First-principles data

Q: What does GGA-PBEsol give for Al6AuBa (P4/mmm)?
A: The energy of formation is -0.33 eV per atom.

Task: estimate the revTPSS result for CuPdCa2 (Fm-3m).
Answer: energy of formation -0.24 eV per atom

Task: estimate the GGA-PBEsol result for cesium hexafluoroaurate (R-3m).
Answer: energy of formation -1.58 eV per atom

Task: estimate the GGA-PBEsol result for Al2Ag2MgBa (P-3m1).
Answer: energy of formation -0.24 eV per atom

Task: estimate the DFT-LDA result for HgP2 (Pna2_1) (remark: doubtful: it includes the strain energy of another functional's geometry).
Answer: energy of formation 0.00 eV per atom

Q: What does HSE give for K2MgSnS4 (I-42m) (remark: doubtful: it includes the strain energy of another functional's geometry)?
A: The energy of formation is -1.15 eV per atom.

Task: estimate the r2SCAN+rVV10 result for TlPdMg4 (I422).
Answer: energy of formation -0.20 eV per atom

Task: estimate the r²SCAN result for In4CsI5 (I4/m).
Answer: energy of formation -0.86 eV per atom

Task: estimate the PBEsol+D3(BJ) result for LuZnRbBr6 (P312).
Answer: energy of formation -1.73 eV per atom

Q: What does GGA-PBEsol give for Mn5Ge (P-3m1)?
A: The energy of formation is -0.04 eV per atom.

Task: estimate the GGA-PBEsol result for RuV3 (Cmcm).
Answer: energy of formation -0.30 eV per atom

Q: What does r2SCAN+D3(BJ) give for spinel cadmium aluminate?
A: The energy of formation is -2.73 eV per atom.
As measured, it has a formation enthalpy of -1917 kJ/mol, or -2.838 eV/atom (298 K, Kubaschewski's thermochemical tables).

Task: estimate the r2SCAN+rVV10 result for Zr4In2BO (P-3m1).
Answer: energy of formation -1.04 eV per atom

Task: estimate the r²SCAN result for In5ZnCa (P4/mmm).
Answer: energy of formation -0.22 eV per atom

Task: estimate the r²SCAN result for Zn3CdSeS2Te (Cm).
Answer: energy of formation -0.73 eV per atom

Task: estimate the GGA-PBEsol result for CaAu2In (P4/mmm).
Answer: energy of formation -0.52 eV per atom

Task: estimate the r2SCAN+D4 result for Ca4O4BrCl3 (Cm) (remark: doubtful: it includes the strain energy of another functional's geometry).
Answer: energy of formation -2.44 eV per atom

Task: estimate the GGA-PBEsol result for MgZn2Se2Te (P3m1).
Answer: energy of formation -0.66 eV per atom

Task: estimate the HSE result for Ti2PtAu (P4/mmm) (remark: doubtful: it includes the strain energy of another functional's geometry).
Answer: energy of formation -0.60 eV per atom

Q: What does HSE give for GaHg2CuTe4 (I-42m) (remark: doubtful: it includes the strain energy of another functional's geometry)?
A: The energy of formation is -0.34 eV per atom.

Q: What does optB88-vdW give for InBiS2 (C2/m) (remark: doubtful: it includes the strain energy of another functional's geometry)?
A: The energy of formation is -0.53 eV per atom.

Q: What does SOGGA11 give for Ag5Hf (P-62m)?
A: The energy of formation is 0.01 eV per atom.

Q: What does GGA-PBEsol give for Ga2In3P3As2 (R3m)?
A: The energy of formation is -0.23 eV per atom.

Task: estimate the PET-OMat-S (machine-learned potential) result for Zr2Sn (P63/mmc).
Answer: energy of formation -0.47 eV per atom

Q: What does PET-MAD-S 1.6 (machine-learned potential) give for thallium hafnium bromide (C2/m)?
A: The energy of formation is -1.51 eV per atom.

Q: What does rVV10 give for InAgP2Se5S (P1)?
A: The energy of formation is -0.22 eV per atom.

Task: estimate the MACE-MPA-0 (machine-learned potential) result for Cu3TaTi2 (P2/m).
Answer: energy of formation 0.00 eV per atom

Task: estimate the rVV10 result for PNO2Cl6 (C2/m).
Answer: energy of formation -0.45 eV per atom

Task: estimate the HSE result for InK2CsCl4 (P2/m).
Answer: energy of formation -1.76 eV per atom

Task: estimate the PET-MAD-S 1.6 (machine-learned potential) result for zinc cyanamide (R-3m).
Answer: energy of formation -0.17 eV per atom

Q: What does MS2 give for MgLiRbSe2 (I-4m2) (remark: doubtful: it includes the strain energy of another functional's geometry)?
A: The energy of formation is -1.38 eV per atom.

Task: estimate the DFT-LDA result for Co2Ni2GePb (P4mm) (remark: doubtful: it includes the strain energy of another functional's geometry).
Answer: energy of formation 0.13 eV per atom